CsLiMoO4 [Cm] was studied in PBEsol (remark: doubtful), where its electron effective mass equals 3.07 m_e.
Within PBEsol, intermetallic Au5Ag3Sn8 [P-3m1] is found to have a density of 10.45 g/cm³, a mean distance to the nearest neighbour of 2.794 Å, a lattice constant a of 4.325 Å, a lattice constant c of 22.16 Å and a mean distance from the Ag site to its 8 nearest neighbours of 2.857 Å.
BaMgOS [Cmcm] was studied in PBEsol, where its computed smallest direct gap equals 2.502 eV.
Within r²SCAN, the bismuth ruthenium iron oxide Bi2RuFeO6 [R3] (ε = +3.6% along [0001], all other strain components zero) is found to have a magnetic moment of 0.48 μB/atom.
Within PBEsol, B2 ScRu [Pm-3m] (at a pressure of 4 GPa) is found to have a density of states within about 0.2 eV of the Fermi level of 0.865 states/eV per atom, a mean Fermi velocity of 5.455 10⁵ m/s and a melting point of 2100 K. Experiment gives ScRu (Pm-3m) at ambient pressure a melting point of 2033 K (thermal analysis and Pirani-Alterthum method).
cubic perovskite BaRuO3 (-1% [111] uniaxial strain) was studied in PBEsol (remark: doubtful), where its density of states within about 0.2 eV of the Fermi level equals 0.712 states/eV per atom and its largest spin moment on one atom equals 0.578 μB.
TiBrCl [P4/nmm] was studied in SCAN (remark: doubtful: it includes the strain energy of another functional's geometry), where its formation energy equals -1.43 eV/atom.
Within PBEsol, the indium vanadium selenide InVSe4 [P2_1/c] (spin-unpolarized) is found to have a density of states within about 0.4 eV of the Fermi level of 0.689 states/eV per atom and an energy relative to the ferromagnetic start of 108.5 meV per V atom.
MnFe2Pd4Ni5 [P4mm] was studied in PBEsol, where its formation energy equals -0.06 eV/atom.
Sn2S3Te [R-3m] was studied in SevenNet-l3i5 (machine-learned potential), where its formation energy equals -0.27 eV/atom.
the hafnium platinum selenide HfPtSe4 [P-3m1] was studied in PBE+D3(BJ), where its formation energy equals -0.85 eV/atom.
Sn5SSeTe3 [I4mm] was studied in HSE06, where its computed smallest direct gap equals 0.274 eV.
CoNiIn [P3m1] was studied in PET-OMat-S (machine-learned potential), where its lowest optical phonon at the zone centre (negative if imaginary) equals 93.44 cm⁻¹.
Within PBE, intermetallic YAg3 [Fm-3m] is found to have a density of states within about 0.2 eV of the Fermi level of 0.603 states/eV per atom, a mean Fermi velocity of 6.035 10⁵ m/s, a Drude plasma energy (mean over directions) of 5.596 eV and a resistivity times mean free path, ρλ (mean over directions) of 11.04 10⁻¹⁶ Ω m².
the titanium nitride TiN (-1.5% isotropic strain within the (110) plane) was studied in PET-OMat-S (machine-learned potential), where its volume equals 9.4 Å³/atom. When unstrained TiN (Fm-3m) is measured, the volume is 9.49 Å³/atom (diffraction).
the silver manganese vanadium fluoride AgMnVF6 [C2] was studied in PBE+U, where its magnetic moment equals 0.33 μB/atom.
Within LDA, GdAg3Si2 [P6/mmm] (remark: doubtful) is found to have a density of states within about 0.2 eV of the Fermi level of 0.756 states/eV per atom and a spin polarisation near the Fermi level of -47.44 %.
Within MACE-MPA-0 (machine-learned potential), rutile SnO2 [P42/mnm] (+0.8% uniaxial strain along [001]) is found to have a volume of 12.6 Å³/atom. Measurements on unstrained SnO2 (P42/mnm) find a volume of 11.92 Å³/atom (diffraction).
Cs2PdI6 [I4/mmm] was studied in PBEsol, where its volume equals 39.0 Å³/atom.
the barium lanthanum chromium oxide Ba3LaCrO6 [R-3c] was studied in r²SCAN, where its largest spin moment on one atom equals 2.850 μB.
Within MEAM (force field), FeAl [Pm-3m] (at 2.5 GPa) is found to have a volume of 12.2 Å³/atom. When FeAl (Pm-3m) at ambient pressure is measured, the volume is 12.32 Å³/atom (diffraction).
Within HSE06@PBE, an atomically thin sheet of indium gallium sulfide InGaS2 (remark: doubtful) is found to have an ionization potential of 6.72 eV.
Within PBEsol, the indium gallium phosphide InGaP2 [P3m1] (+1.5% shear deformation between [11-20] and [1-100]) is found to have an energy relative to the unstrained cell of 0.620 meV/atom and a shear stress of 0.590 GPa.
Ga2InBAs4 [Pm] (+3.6% biaxial strain in the (001) plane) was studied in PBEsol, where its energy relative to the unstrained cell equals 25.28 meV/atom and its mean in-plane stress, positive in tension equals 4.961 GPa.
Within PBE, the sodium silver scandium telluride NaAgSc2Te4 [P4/mmm] is found to have a bulk modulus of 51 GPa.
Within GFN1-xTB (tight binding), Cu is found to have a shear modulus (Hill average) of 18.67 GPa, a Young's modulus (Hill average) of 51.55 GPa, an elastic constant C11 of 87.10 GPa, an elastic constant C12 of 64.51 GPa, an elastic constant C44 of 26.13 GPa and a Poisson's ratio (Hill average) of 0.381. Experiment gives it a shear modulus of 48 GPa (polycrystal, 293 K), a Young's modulus of 124 GPa (wire), a C11 of 168 GPa (single crystal, 300 K), a C12 of 121 GPa (fcc, single crystal, 298 K), a C44 of 75.4 GPa (at room temperature, by averaging published measurements, on single crystals) and a Poisson's ratio of 0.33 (fcc, polycrystal).
Within PBEsol, an atomically thin sheet of In2SeS is found to have a lattice constant a of 3.920 Å, a lattice constant b of 6.782 Å, a mean distance to the nearest neighbour of 2.550 Å, a height between the outermost atoms of 5.424 Å, a shortest distance from Se to its first shell of neighbours of 2.629 Å and a longest distance from Se to its first shell of neighbours of 2.634 Å.
Within PBE, B2 TiCu [Pm-3m] is found to have a formation energy of -0.05 eV/atom. Experiment gives TiCu (P4/nmm) a formation enthalpy of -22.2 kJ/mol (powder, calorimetry).
Within PBE0@PBE, chalcopyrite BeSnAs2 [I-42d] is found to have a computed smallest direct gap of 2.046 eV.
Within r2SCAN+D3(BJ), the gallium aluminum nitride GaAl6N7 [R3m] (+1.5% isotropic strain within the (0001) plane) is found to have a hole mass (harmonic mean over directions) of 0.753 m_e.
Nb2Mo2Ge3Si5 [Amm2] was studied in r²SCAN, where its lattice constant a equals 9.273 Å, its lattice constant b equals 4.644 Å, its lattice constant c equals 8.135 Å, its density equals 6.977 g/cm³ and its mean distance to the nearest neighbour equals 2.660 Å.
Within PBEsol, the barium hafnium tin selenide Ba2HfSnSe6 [P-3m1] is found to have a computed band gap of 0.00 eV.